DFT results

| formula | space group | system | lab value | functional | formation energy [eV atom⁻¹] |
|---|---|---|---|---|---|
| Ba3Ga3TaSi2O14 | P321 | - | - | r2SCAN meta-GGA | -2.91 |
| GaTe0.886Se0.114 | P63/mmc | substitutionally disordered alloy | - | r2SCAN+rVV10 | -0.44 |
| Sc0.75Lu1.25O3 | Ia-3 | random alloy | - | r2SCAN meta-GGA | -3.85 |
| CaYAu2Ga4 | Amm2 | - | - | r2SCAN meta-GGA | -0.68 |
| Ca2ZnN2 | I4/mmm | - | formation enthalpy = -379 kJ/mol, or -0.785 eV/atom (298 K, calorimetry) | r2SCAN meta-GGA | -0.87 |
| double perovskite Ca2CrSbO6 | - | - | - | r2SCAN+U | -2.64 |
| spinel Ni3O4 | - | - | - | r2SCAN meta-GGA | -1.13 |
| Zn0.75Mg0.25GeP2 | I-42d | random alloy | - | r2SCAN meta-GGA | -0.31 |
| Lu3Al5O12 | Ia-3d | - | - | r2SCAN meta-GGA | -3.56 |
| titanite-type CaAlSiO4F | - | - | formation enthalpy = -2733 kJ/mol (298.15 K, thermodynamic retrieval using the calorimetric entropy) | r2SCAN meta-GGA | -3.44 |
| Sc0.625Y0.375VO4 | I41/amd | random alloy | - | r2SCAN meta-GGA | -3.19 |
| Bi5S7 | C2/m | - | - | r2SCAN+rVV10 | -0.37 |
| Sr6Cu3N5 | P42mc | - | - | r2SCAN meta-GGA | -0.62 |
| BP0.369As0.631 | F-43m | substitutionally disordered alloy | - | r2SCAN meta-GGA | -0.23 |
| Ba5Bi2O10 | Cc | - | - | r2SCAN meta-GGA | -2.22 |
| Lu0.75Tb0.25VO4 | I41/amd | substitutionally disordered alloy | - | r2SCAN meta-GGA | -3.26 |
| Tl2UO2F4 | C2/m | - | - | r2SCAN+rVV10 | -2.82 |
| Zr0.75Hf0.25O2 | P21/c | substitutionally disordered alloy | - | r2SCAN meta-GGA | -3.76 |
| ScSbSe3 | P21/m | - | - | r2SCAN+rVV10 | -1.11 |
| Ta2Ru | I4/mmm | - | - | r2SCAN meta-GGA | -0.34 |
| VO2(M2) | C2/m | - | VO2 (P21/c): formation enthalpy = -716.1 kJ/mol (298 K) | r2SCAN+U | -2.46 |
| Nb0.75Gd0.25B2 | P6/mmm | substitutionally disordered alloy | - | r2SCAN meta-GGA | -0.70 |
| Mo3Ge0.5Ga0.5 | Pm-3n | substitutionally disordered alloy | - | r2SCAN meta-GGA | -0.18 |
| BaMo2(P2O7)2 | C2/c | - | - | r2SCAN+U | -2.58 |
| NbS3-HP | P21/m | - | - | r2SCAN+rVV10 | -0.97 |
| MgGeS3 | P21/c | - | - | r2SCAN+rVV10 | -0.86 |
| VPS4 | C2/m | - | - | r2SCAN+rVV10 | -0.61 |
| Ba3W2O9 | R-3c | - | - | r2SCAN meta-GGA | -2.92 |
| Al0.5Sc0.5F3 | R-3c | random alloy | - | r2SCAN meta-GGA | -4.04 |
| Ge0.756Cd0.244Te | R3m | substitutionally disordered alloy | - | r2SCAN+rVV10 | -0.12 |
| Cd3ZnS4 | P-43m | - | - | r2SCAN meta-GGA | -0.84 |
| Zn5Se4S | R3m | - | - | r2SCAN meta-GGA | -0.87 |